DFT results

Crystal & Symmetry & Case & Functional & Remark & ω$_{max}$(Γ) [cm⁻¹] & observed \\
\hline
InO$_3$Y & Pna2$_1$ & - & r²SCAN & without LO-TO splitting & 600 & InO3Y (P63cm): highest zone-centre phonon 611 cm⁻¹ (powder, 295 K, Raman) \\
MgS & F$\bar{4}$3m & - & rev-vdW-DF2 & without LO-TO splitting & 333 & MgS (Fm-3m): highest zone-centre phonon 240 cm⁻¹ (infrared spectroscopy) \\
HNTi & F$\bar{4}$3m & shear strain of +4.5% between the [001] and [110] directions & PBEsol & without LO-TO splitting & 1230 & - \\
Al$_2$Co$_3$Mo$_3$ & R32 & P = 4 GPa & PET-OMat-S (machine-learned potential) & without LO-TO splitting & 332 & - \\
BaS$_4$Sr$_3$ & Cmmm & - & PBEsol & without LO-TO splitting & 249 & - \\
AlPd$_2$Zr & Fm$\bar{3}$m & cell parameters taken from ZrPd$_2$In & PBEsol & without LO-TO splitting & 208 & - \\
HgO & P3$_2$21 & +3% biaxial strain parallel to (11$\bar{2}$0) & HSE06+D3(BJ) & without LO-TO splitting & 645 & - \\
AuCa$_2$In & P4/mmm & - & rev-vdW-DF2 & without LO-TO splitting & 195 & - \\
tetragonal HfO$_2$ & - & +1.5% [001] uniaxial strain & r²SCAN & without LO-TO splitting & 690 & unstrained HfO2 (P21/c): highest zone-centre phonon 773 cm⁻¹ (Raman scattering) \\
HfTiPdCu & P4mm & - & PBEsol & without LO-TO splitting & 259 & - \\
4H-S$_2$Sn & - & P = 6 GPa & rev-vdW-DF2 & without LO-TO splitting & 362 & S2Sn (P-3m1) at ambient pressure: highest zone-centre phonon 339 cm⁻¹ (single crystal, room-temperature far-infrared reflectivity) \\
VSi2 & Fddd & -1.5% biaxial strain in the (100) plane, other dimensions held & PBEsol & without LO-TO splitting & 506 & - \\
NbO$_6$ScSr$_2$ & C2/m & - & r²SCAN & without LO-TO splitting & 819 & - \\
HgMgSe$_3$Zn & P3m1 & - & Hartree-Fock & without LO-TO splitting & 300 & - \\
CHf$_3$N$_2$Zr & I4mm & - & MACE-MPA-0 (machine-learned potential) & without LO-TO splitting & 563 & - \\
Br$_4$Cu$_2$KLi & I222 & - & PBEsol & without LO-TO splitting & 304 & - \\
wurtzite AsGa & P6$_3$mc & - & bond-order (force field) & without LO-TO splitting & 309 & AsGa (P63mc): highest zone-centre phonon 267 cm⁻¹ (nanostructure, Raman scattering at room temperature) \\
Ag$_2$CdSe$_3$SiTe & Cm & (100) in-plane biaxial strain of +3%, no out-of-plane cell relaxation & PET-OMAD-S (machine-learned potential) & without LO-TO splitting & 363 & - \\
Au$_5$W & Cmmm & - & r²SCAN & without LO-TO splitting & 146 & - \\
Cu$_4$ZnZr & F$\bar{4}$3m & - & PET-OMat-S (machine-learned potential) & without LO-TO splitting & 336 & - \\
SiP & R-3m & at 4.5 GPa & rev-vdW-DF2 & without LO-TO splitting & 558 & SiP (Cmc21) at ambient pressure: highest zone-centre phonon 554 cm⁻¹ (polarised Raman) \\
Co$_3$NPt & Pm$\bar{3}$m & - & r²SCAN & without LO-TO splitting & 600 & - \\
cinnabar (HgS) & - & (0001) in-plane biaxial strain of +3%, no out-of-plane cell relaxation & r2SCAN+D3(BJ) & without LO-TO splitting & 345 & unstrained HgS (cinnabar, P3121): highest zone-centre phonon 347.6 cm⁻¹ (powder, Raman spectroscopy) \\
V3Cr2W7 & Immm & - & PBEsol & without LO-TO splitting & 321 & - \\